Computed values

GAM gives tetragonal MgF₂ a bulk modulus of 94 GPa. Experimentally, MgF2 (P42/mnm) has a bulk modulus of 99.6 GPa (rutile, isothermal, converted from adiabatic, ultrasonic). HISS gives Sr2FeRuO6 [Fm-3m] a bulk modulus of 192 GPa. DFT (PBEsol) predicts that InBiTe [Pnma, no. 62] has a bulk modulus of 25 GPa. EAM (force field) gives Ag₄Al₅ [I4/mmm, no. 139] a bulk modulus of 104 GPa. PET-OMat-S (machine-learned potential) predicts that Nb₂Co₃Ir₃ [Fmmm, no. 69] has a bulk modulus of 261 GPa. DFT (PBEsol) gives Ga₅AlN₃Sb₃ [Cm, no. 8] a bulk modulus of 91 GPa. DFT (PBEsol) predicts that LaCoGeN [P4/nmm, no. 129] has a bulk modulus of 146 GPa. PET-MAD-S 1.6 (machine-learned potential) gives Ta7NbAu4 [I4mm] a bulk modulus of 167 GPa. PET-OMat-S (machine-learned potential) gives ordered Li₄Zn₀.₅Cd₀.₅N₂ [P2/m, no. 10] a bulk modulus of 64 GPa. PET-MAD-S 1.6 (machine-learned potential) predicts that CaZn3Al [I4mm] has a bulk modulus of 61 GPa. SevenNet-0 (machine-learned potential) predicts that La₄Al₂O [I4/mmm, no. 139] has a bulk modulus of 57 GPa. DFT (PBEsol) gives Pd₃AuSn [C2/c, no. 15] a bulk modulus of 173 GPa. DFT (PBEsol) gives Bi₃SeS₃ [P2₁/m, no. 11] a bulk modulus of 41 GPa. DFT (r2SCAN) gives Cs2AcBiTe4 [P2/m] a bulk modulus of 25 GPa. DFT (PBEsol) gives Co₄Ni₃ [P6₃/m, no. 176] a bulk modulus of 237 GPa. SevenNet-0+D3(BJ) (machine-learned potential) gives YSc₆N₇ [Immm, no. 71] a bulk modulus of 197 GPa. PET-MAD-S 1.6 (machine-learned potential) gives Sr₆SiSn₂ [P-62m, no. 189] a bulk modulus of 30 GPa. hybrid DFT (HSE06) gives RuRh7Pt4 [P-3m1] a bulk modulus of 289 GPa. PET-OMAD-S (machine-learned potential) gives Ti2GaGe3 [Amm2] a bulk modulus of 113 GPa. PET-MAD-S 1.6 (machine-learned potential) predicts that CaMg5Cu2 [Immm] has a bulk modulus of 41 GPa. SevenNet-l3i5 (machine-learned potential) predicts that Ta₂AlC [R3m, no. 160] has a bulk modulus of 178 GPa. Measurements on Ta2AlC (P63/mmc) find a bulk modulus of 251 GPa (by compression in a diamond-anvil cell). MACE-MPA-0 (machine-learned potential) gives Ir₄Sb₃AsTe₄ [P1, no. 1] a bulk modulus of 126 GPa. PET-OMat-S (machine-learned potential) gives SrNiAl₂ [Cmcm, no. 63] a bulk modulus of 57 GPa. PET-OMAD-S (machine-learned potential) predicts that ScRh₂Si [I4/mmm, no. 139] has a bulk modulus of 193 GPa. DFT (r2SCAN) gives Fe2CoNi5 [Cmmm] a bulk modulus of 212 GPa. PET-OMat-S (machine-learned potential) predicts that ordered Na₂AlScTe₂.₅Se₁.₅ [Cm, no. 8] has a bulk modulus of 34 GPa. MACE-MPA-0 (machine-learned potential) predicts that Sr₃Lu₄O₉ [R3, no. 146] has a bulk modulus of 118 GPa. rVV10 gives W2S3Te [Cm] a bulk modulus of 53 GPa. SevenNet-l3i5 (machine-learned potential) gives CsRbPdH₄ [I-4m2, no. 119] a bulk modulus of 11 GPa. DFT (PBEsol) predicts that NaLiZnTe2 [P3m1] has a bulk modulus of 28 GPa. SevenNet-l3i5 (machine-learned potential) predicts that Y3Mg2Ga [C2/m] has a bulk modulus of 48 GPa. DFT (PBEsol) predicts that CaMg₈Rh₄ [I4/mmm, no. 139] has a bulk modulus of 78 GPa.